First-principles data

PBE gives CsHgCl3 (Pm-3m) (on the lattice of CsPbCl3) an avg. NN distance r_NN of 3.106 Å and an average Hg-site bond length (6 nearest neighbors) of 2.868 Å.
PBE predicts that AlIn4Sb2As3 (R3m, rhombohedral) has a ΔH_f of -0.20 eV atom⁻¹.
LDA predicts that olivine-type FeLiAsO4 has a highest spin magnetic moment among all atomic sites of 3.595 μB.
PBEsol gives rutile TiO2 (-1.5% uniaxial strain along [001]) a mean transverse strain ε_trans of 0.509 %.
rSCAN gives Fe (Im-3m, cubic) (spins alternating (110) planes) (remark: doubtful: it includes the strain energy of another functional's geometry) an energy relative to the ferromagnetically initialized state of 631.1 meV per Fe atom.
PBE gives PbSiGe2 (Pmm2, orthorhombic) an electronic DOS in a window of about ±0.2 eV centered on the Fermi energy of 0.073 states/eV per atom.
PBE gives CaSn2Pb (P4/mmm) a ΔH_f of -0.36 eV atom⁻¹.
PBEsol predicts that Ba2CuSe3 (P-6) has a volume per atom of 38.0 Å^3/atom.
PET-OMat-S (machine-learned potential) gives Pt3NiGe2Si2 (Pm) (-1.2% biaxial strain in the (001) plane) an E_strained − E_unstrained of 3.205 meV/atom and an average in-plane stress (tensile positive) of -2.790 GPa.
PBE gives GeSi2N4 (Cc, monoclinic) (-1% biaxial strain in the (001) plane) (remark: doubtful) a directionally averaged hole effective mass (harmonic mean) of 1.348 mₑ.
PBEsol predicts that Au4LaRbO8 (I-4, tetragonal) (-2.4% biaxial strain in the (001) plane) (remark: doubtful: the k-points may have missed a band edge, or a crossing of bands) has an electron effective mass of 1.33 mₑ.
PBE+D3(BJ) predicts that Bi2Sb2S3Te3 (Cm, monoclinic) (-1.5% uniaxial strain along [010]) has an E_strained − E_unstrained of 1.277 meV/atom and an axial stress under uniaxial loading (tensile positive) of -0.945 GPa.
PBEsol gives a 2D sheet of WTe2 (+0.8% biaxial strain in its plane) an ionization potential of 4.78 eV.
LDA gives WSSe (Cm, monoclinic) (+1.6% biaxial strain in the (100) plane) an electron effective mass of 0.50 mₑ.
PBEsol gives VSi (Cmmm) a volume per atom of 12.7 Å^3/atom.
PBE gives RuOsAs4 (P2/m, monoclinic) a computed bandgap of 0.45 eV.
PBEsol gives LuYSi2O7 (C2, monoclinic) a ΔH_f of -3.32 eV atom⁻¹.
HSE06 predicts that CuZrWO6 (P42nm) has a highest spin magnetic moment among all atomic sites of 0.777 μB.
LDA predicts that HfNF (F-43m, cubic) has a computed bandgap of 3.85 eV.
LDA gives CrPb2O5 (C2/m) (+1.6% uniaxial strain along [100]) an E_strained − E_unstrained of 0.935 meV/atom and an axial stress under uniaxial loading (tensile positive) of 1.218 GPa.
PET-OMat-S (machine-learned potential) gives Nb4AsP3 (Pmm2) (+2% biaxial strain in the (001) plane) a volume per atom of 17.0 Å^3/atom.
LDA predicts that Ca3Fe2O6 (I4/mmm) (on the lattice of Sr3Fe2O6) (remark: doubtful) has an electronic DOS in a window of about ±0.4 eV centered on the Fermi energy of 0.492 states/eV per atom.
PBE predicts that rutile-type SiO2 has a computed E_g (direct) of 5.215 eV. Experimentally, SiO2 (P42/mnm) has an optical gap of 8.75 eV (single crystal, 290 K, optical absorption threshold).
LDA predicts that In4PAs3 (Pmm2, orthorhombic) has a volume per atom of 26.9 Å^3/atom.